Within PBE, ordered Cd0.5Zn0.5S0.5Se0.5 (space group P3m1, No. 156) is found to have a C44 of 17.86 GPa.

A (001)-oriented surface of ditungsten carbide (space group Pbcn, No. 60) (slab thickness = 5.2 Å) was studied in PET-OMAD-S (machine-learned potential), where its surface energy equals 3.42 J m-2.

In the lab, Al (Fm-3m) shows a mean surface energy of 1.14 J/m² (in ultra high vacuum or helium). The (11-20) surface of hcp Al (space group P63/mmc) (9.9 Å film) was studied in PBEsol (remark: doubtful: it includes the strain energy of another functional's geometry), where its surface energy equals 1.13 J m-2.

Within PBE+D3(BJ), ordered Ta0.25Nb0.75SSe (space group P3m1, No. 156) (remark: doubtful) is found to have a near-Fermi-level density of states (DOS, window half-width ≈ 0.4 eV) of 0.680 states/eV per atom.

Within r²SCAN, a (100)-oriented surface of ordered W0.25Mo0.75 (space group C2/m, No. 12) (slab thickness = 8.9 Å) is found to have a surface energy of 3.15 J m-2.

When undoped W0.5Mo0.5S2 (alloy, P63/mmc) is measured, the band gap is 1.4 eV (photoluminescence at ambient conditions). Within PBE+rVV10L, a W_Mo[0] center in ordered W0.5Mo0.5S2 (space group P-6m2, No. 187) (periodic cell with 24 atoms) is found to have a computed max. energy gap near EF of 0.791 eV and a computed energy gap between occupied and unoccupied states of 0.791 eV.

Within PBEsol, a two-dimensional crystal of ordered InSe0.5S0.5 (remark: doubtful) is found to have a VBM depth below vacuum of 6.11 eV.

A (11-20)-oriented surface of InAl2As3 (space group P3m1, No. 156) (slab thickness = 6.2 Å) was studied in HSE06@PBE, where its electron affinity χ equals 4.58 eV.

Within PBE, a Na_Zr center in ordered Hf0.5Zr0.5 (space group P-6m2, No. 187) (1/18 substitution) is found to have a near-Fermi-level density of states (DOS, window half-width ≈ 0.4 eV) of 0.999 states/eV per atom.

Within r2SCAN+rVV10, TiVCo4Sn2 (space group P4/mmm, No. 123) (remark: doubtful: it includes the strain energy of another functional's geometry) is found to have a VCo2Sn–TiCo2Sn mixing energy (Fm-3m endmembers as reference) of -3.902 meV atom⁻¹.

A V_Nb[0] center in Nb2CAl MAX phase (periodic cell with 32 atoms) was studied in PBEsol, where its near-Fermi-level density of states (DOS, window half-width ≈ 0.4 eV) equals 0.393 states/eV per atom.

Within PBEsol, a Br_S center (8-fold site) in KCu4S3 (space group P4/mmm, No. 123) (1/12 substitution) is found to have a substitution energy E_sub of 0.19 eV.

A neutral O vacancy in CdO (space group Fm-3m) (32-atom cell, O-rich) was studied in r²SCAN, where its ΔEf equals 3.31 eV.

Within vdW-DF-cx, Ga2B2N2SbAs (space group Pm, No. 6) is found to have a near-Fermi-level density of states (DOS, window half-width ≈ 0.4 eV) of 0.059 states/eV per atom.

A (010)-oriented surface of orthorhombic silver sulfate (space group Fddd, No. 70) (slab thickness = 14.2 Å) was studied in LDA, where its electron affinity χ equals 5.09 eV.

Within PBE, a (001)-oriented surface of B20 manganese monosilicide (slab thickness = 4.5 Å) is found to have a magnetic moment per atom of 1.13 μB/atom.

A two-dimensional crystal of ordered MoS0.5Se1.5 (space group Pmn21, No. 31) (1-layer) was studied in HSE06@PBE, where its computed minimum direct band gap equals 2.125 eV.

Ge2Sn4S3Se3 (space group P2/m, No. 10) was studied in PBE (remark: doubtful: it includes the strain energy of another functional's geometry), where its ΔHf equals -0.31 eV/atom.

InGa5Te6 (space group Cm, No. 8) was studied in rev-vdW-DF2, where its ΔHf equals -0.32 eV/atom.

A (11-20)-oriented surface of SnGeSi (space group P3m1, No. 156) (H-capped slab of thickness 6.2 Å) was studied in optB86b-vdW, where its VBM depth below vacuum equals 4.77 eV.

Within PBE, a (100)-oriented surface of CSi3 (space group Fmm2, No. 42) (slab thickness = 10.2 Å) is found to have a computed Eg of 0.54 eV.

A (110)-oriented surface of Mn2CoNi (space group P4/mmm, No. 123) (slab thickness = 6.1 Å) was studied in PBEsol, where its average nearest-neighbor distance ⟨dNN⟩ equals 2.398 Å, its distance between the top and bottom atomic planes of the slab equals 4.085 Å and its shortest interatomic contact equals 2.320 Å.

A (010)-oriented surface of ScVSi2 (space group Pmc21, No. 26) (slab thickness = 5.0 Å) was studied in LDA (remark: doubtful: it includes the strain energy of another functional's geometry), where its surface energy equals 2.24 J m-2.

Within PBE+D3(BJ), the (010) surface of monoclinic NaOH (space group P21/m) (10.1 Å film) is found to have a computed Eg of 2.66 eV.